DFT results

| formula | symmetry | case | method | remark | result | experimental value |
|---|---|---|---|---|---|---|
| Mg2CdZnO4 | P3m1 | under biaxial strain of +2.4% in the (0001) plane, other dimensions fixed | DFT-HSE06 | - | calculated direct band gap 2.240 eV; hole effective mass m_h* harmonically averaged over directions 1.179 m_0 | - |
| Mg3ZnGe8O20 | Pm | - | DFT-PBEsol | - | calculated direct band gap 2.526 eV | - |
| LuSeO3F | P-1 | - | DFT-r2SCAN | - | calculated direct band gap 4.662 eV | - |
| MgTe | F-43m | -4.5% [111] uniaxial strain, lateral dimensions fixed | DFT-HSE06 | - | calculated direct band gap 3.243 eV; E_strained − E_unstrained 13.63 meV/atom; uniaxial stress (tension positive) -2.891 GPa | unstrained MgTe (F-43m): band gap = 3.5 eV (quoted in the Experimental column of Table 1) |
| C3I3N3 | R-3c | under an applied pressure of 4.5 GPa | HSE06+D3 | - | calculated direct band gap 3.114 eV | - |
| CIF3 | Cmc21 | -0.75% biaxial strain in the (010) plane | DFT (LDA) | - | calculated direct band gap 3.344 eV | - |
| NbSe2Cl2 | - | freestanding sheet | DFT-HSE06 | - | calculated direct band gap 2.161 eV | - |
| B3 BeS | - | (111) in-plane biaxial strain of -0.75% | DD-RSH-CAM | - | calculated direct band gap 7.286 eV | - |
| Ga5As2Sb3 | I-4m2 | +0.8% [110] uniaxial strain | r2SCANh | - | calculated direct band gap 0.758 eV | - |
| Sn3HfS3Se5 | P3m1 | (0001) in-plane biaxial strain of +2% | HLE17 | - | calculated direct band gap 1.359 eV | - |
| Ag2ZnSiSSe3 | Cm | +1.2% biaxial strain in the (001) plane | DFT-r2SCAN | - | calculated direct band gap 1.237 eV | - |
| rock-salt YN | Fm-3m | -1% [001] uniaxial strain | PBE0 | - | calculated direct band gap 2.178 eV | unstrained YN (Fm-3m): smallest direct gap = 1.45 eV (powder, optical absorption edge) |
| Pb6S3SeTe2 | Cm | - | mTASK | - | calculated direct band gap 2.002 eV | - |
| Ga4PAsSb2 | I-42m | - | DFT-HSE06 | - | calculated direct band gap 1.032 eV | - |
| Ag3NbS3Te | R3m | on the lattice of Ag3VS3Te | DFT-HSE06 | - | calculated direct band gap 2.723 eV | - |
| BiOF | R-3m | - | DD-RSH-CAM | - | calculated direct band gap 5.354 eV | BiOF (P4/nmm): band gap = 3.64 eV |
| Ge4SeTe3 | Pm | +0.8% [100] uniaxial strain | LDA (VWN) | - | calculated direct band gap 0.445 eV | - |
| Mg2PbCl6 | P-31m | under biaxial strain of +3% in the (0001) plane, other dimensions fixed | DFT (LDA) | - | calculated direct band gap 3.858 eV | - |
| C17H10FN3O2 | P-1 | under an applied pressure of 4.5 GPa | HSE06+D3(BJ) | doubtful: the cell isn't fully relaxed | calculated direct band gap 3.037 eV | - |
| Ga4Al3N2As5 | Imm2 | - | DFT-HSE06 | - | calculated direct band gap 0.604 eV | - |
| Cd4Hg3S6Se | R3m | - | SCAN | - | calculated direct band gap 0.239 eV | - |
| PbFI | - | freestanding sheet, in-plane uniaxial ε = +1%, ⊥ shortest lattice translation | DFT-PBEsol | - | calculated direct band gap 2.671 eV | - |
| Cl | Cmce | under an applied pressure of 1.5 GPa | GW (G0W0 from HSE06) | - | calculated direct band gap 6.434 eV | - |
| MgMoN2 | P63/mmc | +0.5% [11-20] uniaxial strain | PBEsol0 | - | calculated direct band gap 3.130 eV | - |